Task: estimate the GGA-PBEsol result for YHf₃ (Imm2, orthorhombic).
Answer: density 11.18 g/cm³, mean distance to the nearest neighbour 3.131 Å, lattice constant a 3.230 Å, lattice constant b 10.20 Å, lattice constant c 5.631 Å and mean distance from Y to its 12 nearest neighbours 3.208 Å

Q: What does GGA-PBEsol give for the (10-10) surface of cinnabar (HgS) (P3221) (8.3 Å film)?
A: The electron affinity is 4.53 eV.

Task: estimate the r²SCAN result for a (100)-oriented surface of PdNiGe₂ (Pmn2₁, orthorhombic) (thickness t = 7.1 Å).
Answer: density of states within about 0.2 eV of the Fermi level 0.458 states/eV per atom

Task: estimate the PET-OMAD-S (machine-learned potential) result for a (112̄0)-oriented surface of SnGeSeTe (R3m, rhombohedral) (thickness t = 8.4 Å).
Answer: surface energy 0.29 J/m²

Task: estimate the MACE-MPA-0+D3(BJ) (machine-learned potential) result for LiBiO3 (R-3c).
Answer: volume 12.2 Å³ per atom

Q: What does GGA-PBEsol give for Fe on the Ti site (site 1 of 4) in Hf₂Ti₄C₃N₃ (Cm, monoclinic) (25% Fe-doped)?
A: The density of states within about 0.4 eV of the Fermi level is 0.355 states/eV per atom.

Task: estimate the HSE03 result for a (110)-oriented surface of chalcopyrite CuGaTe₂ (thickness t = 6.4 Å).
Answer: ionization energy 5.39 eV

Task: estimate the revPBE+D3(BJ) result for NaBiS2 (Fdd2) (remark: doubtful: it includes the strain energy of another functional's geometry).
Answer: formation energy -0.91 eV per atom

Task: estimate the GGA-PBE result for the (110) surface of half-Heusler TiPtGe (F-43m) (8.4 Å film) (remark: doubtful: it includes the strain energy of another functional's geometry).
Answer: surface energy 1.92 J/m²

Q: What does PET-MAD-S 1.6 (machine-learned potential) give for Si₈Ge₇C (Pm, monoclinic)?
A: The shear modulus (Hill average) is 53.18 GPa, the Young's modulus (Hill average) is 132.1 GPa, the highest zone-centre vibration of the computed cell is 691.9 cm⁻¹ and the energy of mixing from SiGe and SiC in the Pm structure is 71.10 meV/atom.

Q: What does r²SCAN give for Ti on the vanadium site (site 2 of 2) in a sheet of V₂MoO₈ (1 of 6 replaced)?
A: The net spin moment of the cell is 1 μB and the largest spin moment on one atom is 0.415 μB.

Q: What does GGA-PBEsol give for Sn on the Bi site in Na₃BiO₄ (P2/c, monoclinic) (1 of 4 replaced)?
A: The substitution energy is -0.63 eV.

Task: estimate the GGA-PBE result for a (010)-oriented surface of SnGeN₂ (Ima2, orthorhombic) (thickness t = 3.9 Å).
Answer: electron affinity 3.93 eV

Q: What does EAM (force field) give for W5Mo2 (C2/m)?
A: The bulk modulus is 294 GPa.

Task: estimate the HSE06@PBE result for a sheet of Ge2PBr (under +2% of biaxial strain in its plane).
Answer: calculated widest gap near the Fermi level 1.461 eV and calculated gap between filled and empty levels 1.461 eV

Q: What does GGA-PBEsol give for B1 AlN?
A: The volume is 8.3 Å³ per atom.
Measurements on AlN (P63mc) find a volume of 10.43 Å³/atom (diffraction).

Q: What does PBE0@PBE give for zinc-blende GaP (F4̄3m, cubic)?
A: The calculated smallest direct gap is 3.146 eV.
Measurements on it find a smallest direct gap of 2.9 eV (300 K).

Q: What does PW91 give for RuIrNiCu (Pmm2)?
A: The density of states within about 0.2 eV of the Fermi level is 1.012 states/eV per atom and the mean Fermi velocity is 3.013 10⁵ m/s.

Q: What does MACE-MPA-0 (machine-learned potential) give for a neutral missing O atom (site 4 of 4) in MgZn₂O₃ (Pmm2, orthorhombic) (24-atom supercell, elemental reference states)?
A: The formation energy is 5.31 eV.

Q: What does HSE06@PBE give for a (100)-oriented surface of stishovite (SiO₂) (thickness t = 10.6 Å)?
A: The calculated smallest direct gap is 6.518 eV.
In the lab, bulk SiO2 (P42/mnm) shows an optical gap of 8.75 eV (single crystal, 290 K, optical absorption threshold).

Task: estimate the LAK result for TaTi3O8 (Pmmm).
Answer: density of states within about 0.4 eV of the Fermi level 0.518 states/eV per atom

Task: estimate the r²SCAN result for a neutral missing Si atom (next to 1 Ge and 3 Si) in Si₄Ge₃Sn (P3m1, trigonal) (supercell of 32 atoms).
Answer: density of states within about 0.4 eV of the Fermi level 0.158 states/eV per atom

Q: What does GGA-PBEsol give for Pt₆CoNiSi₈ (Cm, monoclinic)?
A: The volume is 14.1 Å³ per atom.

Q: What does PBE+D3 give for a sheet of InSe (R3m) (1 layer)?
A: The calculated smallest direct gap is 1.736 eV.
Experimentally, bulk InSe (rhombohedral, R3m) has a smallest direct gap of 1.35 eV.

Task: estimate the rigid-ion Morse (force field) result for Mg₂SnGeO₆ (R3, rhombohedral).
Answer: shear modulus (Hill average) 78.96 GPa, Young's modulus (Hill average) 204.3 GPa, highest zone-centre vibration of the computed cell 805.3 cm⁻¹, energy of mixing from MgSnO3 and MgGeO3 in the R-3 structure 9.737 meV/atom, Poisson's ratio (Hill average) 0.294 and longitudinal speed of sound in a polycrystal 7.188 km/s

Q: What does WC give for a (100)-oriented surface of InGaS₂ (Pmn2₁, orthorhombic) (thickness t = 5.7 Å)?
A: The ionization energy is 5.60 eV.

Q: What does LDA give for the (11-20) surface of GaAlNAs (P3m1) (7.1 Å film)?
A: The ionization energy is 5.18 eV.

Q: What does r²SCAN give for an isolated sheet of Ge₂SSe (Pmc2₁, orthorhombic) (N = 2 layers)?
A: The calculated smallest direct gap is 1.521 eV.
Experimentally, bulk Ge2SSe (alloy, Pnma) has a smallest direct gap of 1.38 eV (polarised absorption and photoreflectance).

Task: estimate the GGA-PBEsol result for a (101̄1)-oriented surface of Fe₂Ni₃ (R3̄m, rhombohedral) (thickness t = 6.4 Å).
Answer: density of states within about 0.2 eV of the Fermi level 1.228 states/eV per atom, spin polarisation near the Fermi level -71.59 % and largest spin moment on one atom 2.793 μB

Task: estimate the GGA-PBEsol result for PbCdSeTe (R3m, rhombohedral).
Answer: lattice constant a 4.273 Å, lattice constant c 20.81 Å, density 7.966 g/cm³, mean distance to the nearest neighbour 2.940 Å and shortest distance between two atoms 2.854 Å

Q: What does PET-MAD-S 1.6 (machine-learned potential) give for Au₄Ag (C2/m, monoclinic)?
A: The volume is 17.7 Å³ per atom.

Q: What does GGA-PBEsol give for a (110)-oriented surface of fcc Co (thickness t = 3.7 Å)?
A: The magnetic moment is 1.80 μB per atom.